HISS run on CoNiCuSn2 (#156), (11-20)-plane biaxial strain: +2% finished: calculated bandgap = 0.00 eV
DFT-HSE06 run on orthorhombic tridymite (SiO2) (C2221), +1% biaxial strain in the (001) plane, other dimensions held finished: calculated bandgap = 7.35 eV [experimental value: unstrained SiO2 (amorphous, fused silica): band gap = 9.0 eV (298 K)]
TM run on Ti2GaN (#166), under +1.5% shear between [1-100] and [0001] finished: calculated bandgap = 0.00 eV
DFT-PBEsol run on TiO2 (#227) finished: calculated bandgap = 3.33 eV [experimental value: TiO2 (anatase, I41/amd): band gap = 3.2 eV]
DFT-HSE06 run on Cs3YNb2O8 (P-3m1) finished: calculated bandgap = 5.98 eV
DFT-PBEsol run on CoIn2Cu (#123) (remark: not the ground state) finished: calculated bandgap = 0.00 eV
HSE06+D3(BJ) run on SrGa2H6 (#160) finished: calculated bandgap = 3.05 eV
PBE0 run on MgZn3O4 (#156), +2.25% strain along the [0001] axis, no transverse cell relaxation finished: calculated bandgap = 3.53 eV [experimental value: MgZn3O4 (alloy, P63mc): band gap = 3.83 eV (film, optical absorption)]
TASK run on TeO2 (#43) finished: calculated bandgap = 4.33 eV [experimental value: TeO2 (P41212): optical gap = 3.5 eV]
DFT (LDA) run on NbGe (#194) finished: calculated bandgap = 0.00 eV
r2SCAN+D3(BJ) run on Ca4AsSbO (I4mm) finished: calculated bandgap = 1.47 eV
DFT (LDA) run on BSe (#166) finished: calculated bandgap = 1.63 eV